Co$_{3}$V$_{2}$Si$_{4}$ [P$\bar{3}$m1]; DFT-LDA; theoretical energy band gap 0.00 eV
half-Heusler ScAuSn [F-43m], +3% uniaxial strain along [001], other dimensions held; hybrid DFT (HSE06); theoretical energy band gap 0.22 eV
ordered Bi$_{2}$S$_{1.5}$Te$_{1.5}$ [P2/m]; hybrid DFT (HSE06); theoretical energy band gap 0.51 eV; vs experiment: Bi2S1.5Te1.5 (alloy, R-3m): band gap = 0.2 eV (ARPES at 10-80 K)
SrSnCO [P3m1]; DFT-LDA; theoretical energy band gap 0.26 eV